B20 NiSi in P213, +1% uniaxial strain along [001] | vdW-DF-cx | density of states within about 0.2 eV of the Fermi level 0.332 states/eV per atom
BiTl₂SbTe₄ in C2/m, uniaxial [100] strain of +1.5%, laterally clamped | GGA-PBE | mean distance to the nearest neighbour 3.208 Å | shortest distance from Sb to its first shell of neighbours 3.115 Å | longest distance from Sb to its first shell of neighbours 3.122 Å
Y6ScInN8 in P2/m | LAK | electron effective mass 0.30 electron masses
tin zinc oxide (SnZnO₂) in P4mm | LDA | computed band gap 1.2 eV
ScAlO₃ (scandium aluminate) in R32, pressure: 8 GPa | rigid-ion Morse (force field) | volume 10 Å³ per atom; vs measured: ScAlO3 (Pnma) at ambient pressure: volume 9.30 Å³/atom (283 K, diffraction)
elpasolite cesium silver bismuth chloride, (111) biaxial strain, ε = -3.6% | LDA | volume 28 Å³ per atom; vs measured: unstrained Cs2AgBiCl6 (Fm-3m): volume 31.43 Å³/atom (293 K, diffraction)
Hf3Zr2TiN6 in C2/m, +3.6% uniaxial strain along [001] | GGA-PBEsol | density of states within about 0.4 eV of the Fermi level 0.327 states/eV per atom | energy relative to the unstrained cell 15.09 meV/atom | uniaxial stress, positive in tension 12.42 GPa
Suzuki phase MgLi₆F₈, under biaxial strain of +2% in the (110) plane, other dimensions fixed | HSE06@PBE | computed smallest direct gap 10.42 eV
ordered Ge₀.₅Si₂.₅N₄ in Pm, -1.5% strain applied along the [010] axis | PET-MAD-S 1.6 (machine-learned potential) | energy relative to the unstrained cell 3.642 meV/atom | uniaxial stress, positive in tension -7.342 GPa
ordered PtNiGe₀.₅Si₁.₅ in Pm | GGA-PBEsol | volume 14 Å³ per atom
willemite-II Si3N4 in I-43d, at 16 GPa | PW91 | lowest optical phonon at the zone centre (negative if imaginary) 271.3 cm⁻¹
MgSiN₂ (magnesium silicon nitride) in R3m, lattice parameters set to MgGeN₂ values | MACE-MPA-0 (machine-learned potential) | elastic constant C44 52.18 GPa | Poisson's ratio (Hill average) 0.260 | longitudinal speed of sound in a polycrystal 7.506 km/s | transverse speed of sound in a polycrystal 4.272 km/s | elastic Debye temperature 609.0 K; vs measured: unstrained MgSiN2 (Pna21): Poisson's ratio 0.237 (ceramic), longitudinal speed of sound 10.33 km/s (polycrystal), transverse speed of sound 5.99 km/s (polycrystal), Debye temperature 900 K (polycrystal, from elastic constants)
BaMnPbBi in Imm2, +3.6% uniaxial strain along [001] | GGA-PBEsol | density of states within about 0.2 eV of the Fermi level 0.570 states/eV per atom | largest spin moment on one atom 3.960 μB
A15 AuZr₃ | vdW-DF-cx | density of states within about 0.2 eV of the Fermi level 1.033 states/eV per atom
WSeTe, 2D sheet | GGA-PBEsol | lattice constant a 3.383 Å | mean distance to the nearest neighbour 2.594 Å | height between the outermost atoms 3.492 Å | shortest distance from W to its first shell of neighbours 2.538 Å | longest distance from W to its first shell of neighbours 2.704 Å
platinum cobalt silicide (PtCoSi₄) in R3̄m, pressure: 10 GPa | GGA-PBEsol | density of states within about 0.2 eV of the Fermi level 0.180 states/eV per atom
tantalum vanadium selenide (TaVSe₅) in I4mm, pressure: 1.5 GPa | GGA-PBE | change in volume -4.218 %
Ti₆AgAu intermetallic in I4/mmm | r²SCAN (remark: doubtful) | magnetic moment 0.6 μB per atom
Co₃Ni₃Cu₂ intermetallic in Pmm2 | GGA-PBEsol | longest distance from Cu to its first shell of neighbours 2.524 Å
rhombohedral double perovskite TaBiBa₂O₆ | GGA-PBEsol | computed band gap 2.4 eV; vs measured: TaBiBa2O6 (R-3): band gap 3.2 eV (film, 40 nm, optical absorption)
LiHV2O6 in R3, on the lattice of LiHNb2O6 | GGA-PBE | mean distance to the nearest neighbour 1.683 Å | mean distance from the V site to its first shell of neighbours 1.882 Å
tantalum iridium sulfide (TaIrS₄) in Pmn2₁, (001) biaxial strain, ε = +1.6% | PBE+D3(BJ) | volume 19 Å³ per atom
AgCuS (silver copper sulfide) in Cmcm, (001) biaxial strain, ε = +3% | GGA-PBEsol (remark: doubtful: it relaxed to a cell whose proportions differ from the given one's by over 8%) | computed smallest direct gap 0.920 eV; vs measured: unstrained AgCuS (room-temperature orthorhombic (beta), Cmc21): band gap 1.25 eV (powder, 300 K, diffuse reflectance)
δ′-niobium nitride, under biaxial strain of +1% in the (0001) plane, other dimensions fixed | GGA-PBE | lowest optical phonon at the zone centre (negative if imaginary) 158.8 cm⁻¹